DFT (PBE) gives Al4 Co1 Rh1 Ru2 (#123) a formation energy of -0.77 eV per atom.

PBE+D3(BJ) predicts that In1 Te1 (#194) has a formation energy of -0.27 eV per atom. Experimentally, In1 Te1 (I4/mcm) has a formation enthalpy of -71.2 kJ/mol, or -0.369 eV/atom (298.15 K, direct synthesis in a calorimetric bomb).